{"formula": "CTiO₄", "sg": "Cmmm", "xc": "MACE-MPA-0 (machine-learned potential)", "energy of formation [eV/atom]": -1.1}
{"formula": "ZrSiC₂", "sg": "P3m1", "xc": "DFT (r2SCAN)", "remark": "doubtful", "mean electron mass [m_e]": 0.58}
{"formula": "Ag2PbPBr", "sg": "Cmmm", "xc": "DFT (LDA)", "density of states within about 0.2 eV of the Fermi level [states/eV per atom]": 0.344}
{"formula": "corundum-type indium(III) oxide", "observed": "highest zone-centre phonon 590 cm⁻¹ (the highest Raman-active mode, of Eg symmetry, at room temperature, by Raman scattering, on a powder)", "xc": "PW91", "remark": "without LO-TO splitting", "top optical phonon [cm-1]": 569}
{"formula": "pyrite-type MgTe2", "sg": "Pa-3", "case": "-1.5% biaxial strain in the (111) plane", "xc": "DFT (PBEsol)", "energy relative to the unstrained cell [meV/atom]": 3.432, "mean in-plane stress, positive in tension [GPa]": -1.300}
{"formula": "hexagonal close-packed zirconium", "observed": "Debye temperature 290 K (compiled low-temperature limit)", "xc": "MEAM (force field)", "elastic Debye temperature [K]": 284.9}
{"formula": "Nb₃Mo₂CN₄", "sg": "Amm2", "xc": "DFT (PBE)", "lattice constant a [Å]": 2.855, "lattice constant b [Å]": 2.939, "lattice constant c [Å]": 25.42, "density [g/cm³]": 8.388, "mean distance to the nearest neighbour [Å]": 2.211, "shortest distance from Mo to its first shell of neighbours [Å]": 2.194}
{"formula": "B3 aluminum arsenide", "observed": "volume 22.67 Å³/atom (diffraction)", "xc": "DFT (PBE)", "volume [Å³/atom]": 24}
{"formula": "WCrO₆", "sg": "P4/mmm", "xc": "DFT (PBE)", "density of states within about 0.2 eV of the Fermi level [states/eV per atom]": 0.449}
{"formula": "ordered Ga₀.₇₅Al₀.₂₅N", "sg": "R3̄m", "xc": "DFT (r2SCAN)", "elastic constant C33 [GPa]": 594.3, "elastic constant C44 [GPa]": 148.4, "Poisson's ratio (Hill average)": 0.219, "longitudinal speed of sound in a polycrystal [km/s]": 8.528, "transverse speed of sound in a polycrystal [km/s]": 5.114, "elastic Debye temperature [K]": 807.0}
{"formula": "BeHgF3", "sg": "Pm-3m", "xc": "DFT (r2SCAN)", "energy of formation [eV/atom]": -2.1}
{"formula": "ordered KTa₀.₅Nb₀.₅O₃", "sg": "Pm", "xc": "r²SCAN+D3(BJ)-ATM", "volume [Å³/atom]": 13}